First-principles data

| crystal | space group | system | measured | theory | remark | calculated band gap [eV] |
|---|---|---|---|---|---|---|
| In2CoNiSb2 | R3m, #160 | - | - | HSE12 | - | 0.00 |
| BiTaO4 | Cm, #8 | (0 1 0) face, 7.9 Å film | bulk BiTaO4 (phase not stated): band gap 2.6 eV | LDA | - | 3.04 |
| HgGa4As4S | R3m, #160 | (11-20) face, 6.0 Å film | - | HSEsol | - | 1.19 |
| Sc2Ti2CBi2 | I4/mmm, #139 | (0 0 1) face, 7.4 Å film | - | r²SCAN | - | 0.00 |
| MgLaNiAl | Cmc21, #36 | (1 1 0) face, 7.9 Å film | - | GGA-PBEsol | - | 0.00 |
| Cs2NiCl5 | I4mm, #107 | (1 0 0) face, 18.0 Å film | - | HSE | - | 1.79 |
| TaNi2Al5 | I4/mmm, #139 | (1 0 0) face, 5.9 Å film | - | r²SCAN | - | 0.00 |
| ordered CdS0.4Se0.6 | R3m, #160 | (11-20) face, 6.3 Å film | - | HISS | - | 2.83 |
| Sc4IrCu2In | R-3m, #166 | (11-20) face, 7.0 Å film | - | HSE | - | 0.00 |
| Cs2SrSn2Se4 | C2/m, #12 | - | - | GGA-PBEsol | - | 0.73 |
| CoNi2Zn | R-3m, #166 | (11-20) face, 7.5 Å film | - | HSE | - | 0.00 |
| MgHg4SeTe4 | Imm2, #44 | (1 0 0) face, 6.8 Å film | - | HSE | - | 1.44 |
| PuBr3 | Cmcm | sheet, 1 layer | - | optPBE-vdW | doubtful | 0.00 |
| YGaI4 | C2/m, #12 | - | - | r²SCAN | - | 1.41 |
| Zr3O | R-3c, #167 | - | - | GGA-PBEsol | - | 0.00 |
| Ta10CoIr | C2/m | - | - | TM | - | 0.00 |
| La2Pd6B | R-3m, #166 | (0001) face, 15.4 Å film | - | HSEsol | - | 0.00 |
| WPt8 | I4/mmm, #139 | (0 0 1) face, 5.8 Å film | - | HSE | - | 0.00 |
| orthorhombic CsO4I | - | (0 0 1) face, 14.4 Å film | - | r²SCAN | - | 3.41 |
| Ge3SeTe2 | P3m1, #156 | - | - | GW (G0W0@r2SCAN) | - | 0.58 |
| rhombohedral CrCl3 | R-3 | - | optical gap 1.76 eV (single crystal, low-temperature absorbance) | GW (G0W0@r2SCAN) | - | 4.32 |
| Ba2LuWO6 | Fm-3m, #225 | (1 1 0) face, 8.8 Å film | - | HSE | - | 0.00 |
| CrAl12 | Im-3, #204 | - | - | PBEsol+DMFT | - | 0.00 |
| lisiguangite (CuPtBiS3) | - | (0 0 1) face, 18.7 Å film | - | GGA-PBEsol | - | 0.52 |